Calculated properties

| formula | symmetry | system | expt. | functional | result |
|---|---|---|---|---|---|
| chalcopyrite lithium indium ditelluride | - | (110) surface plane, 11.5 Å thick film | - | PBE | ionization potential 5.61 eV |
| CuInSn2O6 | R3, rhombohedral | neutral copper vacancy, 40-atom simulation cell | - | PBE | average DOS within approximately ±0.4 eV of the Fermi level 0.199 states/eV per atom |
| Bi2Ta3NbGe4Sb2 | I4mm, tetragonal | - | - | PET-OMat-S (machine-learned potential) | volume 20.1 Å³/atom |
| GaSe (gallium monoselenide) | P-6m2, hexagonal | 2D form, 4L | bulk GaSe (P-6m2): smallest direct gap = 2.13 eV (10 K, quoted from Cingolani 1988) | r2SCAN+D3(BJ) | theoretical direct gap Eg,dir 1.562 eV |
| NaSbTe2 | R-3m | neutral Te vacancy, 28-atom cell | undoped NaSbTe2 (alloy, Fm-3m): band gap = 0.47 eV | PBEsol | theoretical largest spacing between adjacent energy levels near the Fermi level 0.610 eV; theoretical HOMO-LUMO gap 0.610 eV |
| Ni2SbPS6 | P31m, trigonal | copper incorporated on the nickel sublattice, 25% Cu doping | - | rev-vdW-DF2 | total spin magnetic moment of the cell 1.056 μB; largest on-site spin moment 0.444 μB |
| cubic indium monophosphide | F-43m, cubic | - | shear modulus = 36.5 GPa (zincblende, isotropic polycrystal average), Young's modulus = 92 GPa (zincblende, single crystal, 300 K, any direction within (111) plane, derived from measured elastic constants, ultrasound velocity), C11 = 101.1 GPa, C12 = 57.6 GPa (single crystal, 298 K), C44 = 46 GPa, Poisson's ratio = 0.36 | PBE+D3 | Hill-averaged shear modulus GH 29.97 GPa; Hill Young's modulus EH 77.23 GPa; C11 86.30 GPa; C12 48.10 GPa; C44 40.53 GPa; ν (Hill average) 0.288 |
| melilite-type Ba2ZnGe2O7 | - | antimony incorporated on the germanium sublattice, 1 out of 4 | - | r2SCAN | theoretical largest spacing between adjacent energy levels near the Fermi level 1.595 eV; theoretical HOMO-LUMO gap 0.891 eV |